First-principles data

In the lab, BaLa2ZnO5 (I4/mcm) shows a static permittivity of 20.3 (polycrystal, microwave dielectric measurement).
Task: estimate the DFT-PBEsol result for BaLa2ZnO5 (I4/mcm).
Answer: ε_s 32.9